First-principles data

## Al₃BP₄ [P4̄m2]
GFN1-xTB (tight binding) results
cell volume per atom: 19.0 Å3/atom

## Cd₄ZnS₄Se [R3m]
Stillinger-Weber (force field) results
G_VRH: 40.23 GPa
VRH Young's modulus: 99.78 GPa
elastic constant C11: 120.9 GPa
elastic constant C12: 36.91 GPa
elastic constant C13: 33.72 GPa
elastic constant C33: 125.1 GPa

## Cs₂CaH₄ [I4/mmm]
OFR2 results
cell volume per atom: 22.4 Å3/atom

## Cd2AuZn3 [R-3m]
r2SCAN meta-GGA results
cell volume per atom: 17.1 Å3/atom

## Ba₂Ca₂BiTe₂Br [I4/mmm]
DFT-LDA results
conduction-band effective mass: 0.36 mₑ

## ZnN₆ [P2₁/c], +0.5% (100) biaxial strain
rVV10 results
computed direct band gap: 3.656 eV

## Y₂Sc₂InN₅ [Immm]
DFT (PBEsol) results
transverse elastic wave velocity in the polycrystal: 4.571 km s⁻¹
Debye characteristic temperature from elastic data: 644.8 K

## AlHfNbO₆ [P3̄1c]
DFT (PBEsol) results
conduction-band effective mass: 1.03 mₑ

## B11 TiAg [P4/nmm], +0.8% uniaxial strain along [110]
BEEF-vdW results
cell volume per atom: 17.8 Å3/atom
lab value: unstrained TiAg (P4/mmm): volume 17.17 Å³/atom (diffraction)

## TiMo₃S₄Te₄ [P3m1], +0.5% axial strain in the [112̄0] direction
r2SCAN meta-GGA results
electronic DOS in a window of about ±0.4 eV centered on the Fermi energy: 0.320 states/eV per atom

## Ga₂InN₂As [P3m1]
SOGGA results
wavenumber of the lowest-lying optical phonon at the Brillouin zone centre (negative if imaginary): 63.62 cm⁻¹

## Si₄GeSn₃ [Cmm2]
HSE06 hybrid DFT results
cell volume per atom: 25.4 Å3/atom

## KNaIn2Br4 [P2/m]
DFT (PBEsol) results
E_f: -1.20 eV/atom

## In₃BN₃P [P3m1], -2% (112̄0) biaxial strain
r2SCAN+SOC results
cell volume per atom: 14.5 Å3/atom

## PdPtSi₂ [Pmc2₁]
PET-OMat-S (machine-learned potential) results
bulk modulus K: 159 GPa

## Rh4AgLi [Pmmm], +1.2% shear strain between [010] and [001]
r2SCAN meta-GGA results
computed band gap: 0.00 eV

## Pt3RhCu2Al6 [I4mm], +2% biaxial strain in the (001) plane
DFT (PBEsol) results
cell volume per atom: 13.9 Å3/atom

## Co₃Pt₃Ni₂ [Fmmm]
N12 results
magnetization M: 0.97 Bohr magnetons per atom

## SrPdO₃ [C2/m]
MACE-MPA-0 (machine-learned potential) results
bulk modulus K: 86 GPa

## Ga₂GeSe [I4̄2d], at 2 gigapascals
revM06 results
computed band gap: 2.77 eV

## Ba2CuAl [R3m]
DFT-LDA results
cell volume per atom: 34.8 Å3/atom

## K₂ThSnS₄ [P2/m]
PET-MAD-S 1.6+D3(BJ) (machine-learned potential) results
cell volume per atom: 27.4 Å3/atom

## Ag3InSb2 [I4/mmm]
r2SCAN meta-GGA results
mass density: 7.891 g cm⁻³
nearest-neighbor distance averaged over all atoms: 2.803 Å
length of lattice vector a: 3.966 Å
length of lattice vector c: 18.24 Å
avg. NN distance at the Ag site (6 neighbors): 2.918 Å

## NaZr2AsTe2 [R-3m]
BEEF-vdW results
cell volume per atom: 25.6 Å3/atom